Simulation summary

With r²SCAN, we obtain for Ba7Ru8O32 (space group P-4) (remark: the magnetic order is undecided) a net moment of 0.30 μB/atom.
Calculations on the (101) Tm3B5O12 surface (space group Pmna) with r²SCAN yield a surface energy of 1.58 J/m2.
Calculations on Sr2Ge (space group P-62m) with r²SCAN-L yield a volume of 33.5 Å³/atom. Experimentally, Sr2Ge (Pnma) has a volume of 33.67 Å³/atom (diffraction).
Calculations on Zr2O3 (space group P-3m1) with r²SCAN yield a bulk modulus of 238 GPa.
Calculations on NiPt2Sn6 (space group P-3m1) with r²SCAN yield a density of 9.81 g/cm³, an energy above competing phases of 7 meV/atom, a cohesive energy of 4.28 eV/atom and a states at Fermi level of 0.29 per eV per atom.
Calculations on the (100) surface of Al2SbAs (space group Pmn21) with r²SCAN+rVV10 yield a surface energy of 0.71 J/m2.
Calculations on SiSe2 (space group I-42d) with HSE yield a theoretical least direct gap of 3.51 eV and a theoretical band gap with spin-orbit coupling of 3.33 eV. Measurements on SiSe2 (phase not stated) find a band gap of 2.4 eV.
With r²SCAN, we obtain for TiSnF6 (space group P213) an energy of formation of -3.19 eV/atom.
Calculations on HgIn2O4 (space group Fd-3m) with the study of doping limits (r²SCAN+rVV10, against HSE06's band edges) yield a p-type doping limit above the valence-band top of 1.92 eV and a n-type doping limit below the conduction-band bottom of -1.44 eV.
Calculations on Cl on S's site in Ag2TiS3 (space group Cmce) with the study of a defect (r²SCAN+rVV10, against HSE06's band edges) yield a defect's formation energy in mid-gap, under the growth that favours it of 0.23 eV.
Calculations on WGaSn (space group P4/nmm) with r²SCAN yield a net moment of 0.00 μB/atom.
With r²SCAN, we obtain for Al2H6B3C3P5O20 (space group P21) a hole self-trapping energy of 0.29 eV and a depth of the self-trapped hole's level of 1.70 eV.